| Formula | Space group | System | Theory | Remark | Result | experiment |
|---|---|---|---|---|---|---|
| ordered Ge1.5Si1.5N4 | No. 6 | -3% biaxial strain in the (001) plane | HSE06@PBE | - | calculated bandgap energy 4.68 eV | - |
| ZnGaScO4 | No. 160 | -4.5% uniaxial strain along [11-20], other dimensions held | DFT-PBE | - | hole conductivity effective mass (directional harmonic mean) 1.987 m₀; ΔE vs. the undeformed cell 20.86 meV per atom; longitudinal stress in uniaxial tension (+) or compression (−) -12.77 GPa | - |
| AuCoMg | No. 38 | at 5 GPa | DFT (r2SCAN) | - | magnetic moment 0.59 Bohr magnetons per atom | - |
| Fe2Co2Pd | I4mm | +0.75% biaxial strain in the (100) plane | DFT (LDA) | - | unit-cell edge length c 15.67 Å; ρ 9.766 g/cc; mean nearest-neighbour distance 2.418 Å; minimum distance from Co to its nearest neighbors 2.342 Å; first-shell Co bond distance (max.) 2.787 Å; strain along the (100) plane normal -0.744 % | - |
| PbZrBa2O6 | No. 123 | - | DFT (r2SCAN) | - | enthalpy of formation -2.75 eV per atom | - |
| calcite-type GaBO3 | No. 167 | -3% biaxial strain in the (0001) plane | PBE0@PBE | - | calculated lowest direct band-gap energy E_dir 6.769 eV | - |
| Ti2ZrBa3O9 | No. 65 | -1.5% uniaxial strain along [100] | rigid-ion Morse (force field) | - | volume per atom 13.4 Å^3/atom | - |
| alpha-BiB3O6 | C2 | -1.6% uniaxial strain along [001] | DFT-PBEsol | - | lowest zone-center optical phonon frequency (negative if imaginary) 129.5 cm^-1; ⟨ε∞⟩ 3.535; mean long-wavelength refractive index 1.880 | unstrained BiB3O6 (C2): refractive index 1.9518 (at 589 nm, greatest principal value); unstrained BiB3O6 (monoclinic, C2): electronic permittivity 2.9 (single crystal, along b, 300 K, polarized IR reflectivity) |
| BiSnSbTe4 | - | two-dimensional structure | LAK | doubtful | electron affinity 4.11 eV | - |
| Co2Ru3Al5 | Cmmm | - | DFT-PBEsol | - | ρ 7.390 g/cc; mean nearest-neighbour distance 2.489 Å; a 4.131 Å; b-axis length 20.61 Å; unit-cell edge length c 2.935 Å; Ru-site bond length averaged over the 8 nearest neighbours 2.548 Å | - |
| CsICl2 | No. 166 | +4.5% shear strain between [0001] and [1-100] | DFT-PBEsol | - | lowest zone-center optical phonon frequency (negative if imaginary) 40.47 cm^-1 | - |
| ferroelectric orthorhombic ZrO2 | - | -1% biaxial strain in the (001) plane | DFT-PBEsol | - | static relative permittivity 24.9 | unstrained ZrO2 (phase not stated): static permittivity 25 (approximate value) |
| wurtzite CdTe | No. 186 | - | DFT (r2SCAN) | - | volume per atom 35.3 Å^3/atom | CdTe (F-43m): volume 34.01 Å³/atom (diffraction) |
| Ta2WTi | No. 15 | - | DFT-PBE | doubtful: it includes the strain energy of another functional's geometry | E − E(C2/m order, 44% unlike pairs) -0.532 meV per atom | - |
| Ga2TaScAs2 | No. 22 | +0.5% biaxial strain in the (100) plane | SevenNet-l3i5 (machine-learned potential) | - | volume per atom 18.0 Å^3/atom | - |
| Ni2BaGe2 | No. 139 | - | DFT-PBEsol | - | enthalpy of formation -0.49 eV per atom | - |
| ordered Mg0.2Zn0.8O | No. 119 | at 5 GPa | DFT-PBEsol | - | hole conductivity effective mass (directional harmonic mean) 0.658 m₀ | - |
| ZnCd2MgS4 | No. 47 | at 3 GPa | PBEsol+D3(BJ)+U | doubtful: the gap is so narrow that the bands may be crossed or inverted | calculated bandgap energy 0.10 eV | - |
| ZrSrO3 | No. 140 | on the lattice of SrTiO3 | hybrid DFT (HSE06) | - | calculated bandgap energy 5.71 eV | - |
| Sn2GeSiO8 | C2 | - | DFT-PBEsol | - | minimum distance from O to its nearest neighbors 1.638 Å; first-shell O bond distance (max.) 1.966 Å | - |
| Ni2CuO3 | No. 12 | -0.8% uniaxial strain along [001] | DFT-PBEsol | - | density of states N(E) averaged over approximately EF ± 0.4 eV 0.467 states/eV per atom; near-EF spin polarization -9.83 %; highest spin magnetic moment among all atomic sites 1.212 Bohr magnetons; ΔE vs. the undeformed cell 0.305 meV per atom; longitudinal stress in uniaxial tension (+) or compression (−) -1.162 GPa | - |
| reidite-type HfSiO4 | - | - | HSE06@PBE | - | calculated bandgap energy 6.94 eV | HfSiO4 (amorphous): band gap 6.0 eV |
| In2AuAg5 | No. 21 | +1.6% uniaxial strain along [010] | DFT-PBE | doubtful: the k-mesh, or the interpolation on it, may be too coarse | density of states N(E) averaged over approximately EF ± 0.2 eV 0.287 states/eV per atom | - |
| monoclinic In2Ge2O7 | - | - | HSEsol | - | calculated lowest direct band-gap energy E_dir 3.708 eV | band gap 4.43 eV |